DFT results

Within r²SCAN-L, Sr2AgZn (space group Fm-3m, #225) is found to have an atomic volume of 29.7 Å³/atom.
Experiment gives CaTe (Fm-3m) a volume of 31.93 Å³/atom (diffraction). Within GGA-PBEsol, CaTe (space group F-43m) is found to have an atomic volume of 43.2 Å³/atom.
Hf3Fe2Ni (space group P4/mmm, #123) was studied in GGA-PBEsol, where its atomic volume equals 15.1 Å³/atom.
Within r²SCAN+D3(BJ)-ATM, MgYCuP2 (space group Cm, #8) is found to have an atomic volume of 18.6 Å³/atom.
B2Se2ClF (space group Amm2, #38) was studied in rVV10, where its atomic volume equals 22.8 Å³/atom.
BeCd3Se2Te2 (space group Fmm2, #42) was studied in GGA-PBEsol, where its atomic volume equals 27.6 Å³/atom.
Within GGA-PBEsol, V2Pt (space group Fmmm, #69) is found to have an atomic volume of 13.7 Å³/atom.
LiAg2SbS4 (space group I-4, #82) (-0.5% uniaxial strain parallel to [110]) was studied in r²SCAN, where its atomic volume equals 23.3 Å³/atom.
Within HSE06, ScNaTe2 (space group R3m, #160) is found to have an atomic volume of 32.1 Å³/atom.
PbZn3TeSe3 (space group Pm) was studied in HISS, where its atomic volume equals 26.9 Å³/atom.
Within vdW-DF3-opt2, CaSn2S3 (space group I4/mmm, #139) (+1% uniaxial strain parallel to [100]) is found to have an atomic volume of 24.0 Å³/atom.
CaRhP (space group I41md) was studied in MACE-MPA-0 (machine-learned potential), where its atomic volume equals 19.4 Å³/atom.
Within GGA-PBEsol, Rh8PdPt (space group P4/m, #83) is found to have an atomic volume of 13.8 Å³/atom.
CdZn2Se3 (space group Cc, #9) was studied in HSE06, where its atomic volume equals 25.0 Å³/atom.
Within HSE06, Ga2Al2N3As (space group Cm, #8) is found to have an atomic volume of 13.5 Å³/atom.
Ba2ScBiO6 (space group R-3, #148) (+1% equibiaxial strain in (0001)) was studied in r²SCAN, where its atomic volume equals 15.0 Å³/atom.
Ga2Al4Sb3As3 (space group Pmm2) was studied in LDA, where its atomic volume equals 25.4 Å³/atom.
Within r²SCAN, La4Lu (space group R-3m, #166) (pressure: 2 GPa) is found to have an atomic volume of 33.1 Å³/atom.
In2Ga2SbN5 (space group R3m, #160) was studied in GFN1-xTB (tight binding), where its atomic volume equals 15.1 Å³/atom.
Within MACE-MPA-0 (machine-learned potential), MoRu3 (space group P63/mmc, #194) is found to have an atomic volume of 14.5 Å³/atom.
Within r²SCAN, ordered Mg0.5Cd0.5S (space group R-3m, #166) is found to have an atomic volume of 24.3 Å³/atom.
Sc3Ge (space group Pm-3m) was studied in TPSS, where its atomic volume equals 19.9 Å³/atom.
ordered In0.25Ga0.75P0.75As0.25 (space group Amm2, #38) (-1% uniaxial strain parallel to [001]) was studied in HSE06, where its atomic volume equals 22.2 Å³/atom.
ordered Cd0.4Zn0.6S0.4Te0.6 (space group R3m, #160) was studied in HSE06, where its atomic volume equals 27.6 Å³/atom.
Experiment gives unstrained GaAs (F-43m) a volume of 22.59 Å³/atom (diffraction). Within GFN1-xTB (tight binding), SC16 gallium monoarsenide (+1.5% equibiaxial strain in (111)) is found to have an atomic volume of 22.5 Å³/atom.
Co2WSi2 (space group Fmmm) was studied in mBEEF, where its atomic volume equals 11.8 Å³/atom.
Within SevenNet-0 (machine-learned potential), ordered KAuSe1.5S0.5 (space group Amm2, #38) is found to have an atomic volume of 28.2 Å³/atom.
Within SevenNet-l3i5 (machine-learned potential), La3CoSn (space group Pm-3m, #221) (-1.6% equibiaxial strain in (111)) is found to have an atomic volume of 30.6 Å³/atom.
B2NAs (space group P-4m2, #115) (-0.8% uniaxial strain parallel to [001]) was studied in r²SCAN, where its atomic volume equals 9.5 Å³/atom.
KRhSe2 (space group R3m, #160) was studied in PET-OMAD-S (machine-learned potential), where its atomic volume equals 22.3 Å³/atom.
Hf2N2O (space group I4/mmm) was studied in vdW-DF3-opt1, where its atomic volume equals 17.3 Å³/atom.
Within r²SCAN, HfTi5Mo2Ga4 (space group C2/m) (+2.4% biaxial strain in the (001) plane) is found to have an atomic volume of 16.6 Å³/atom.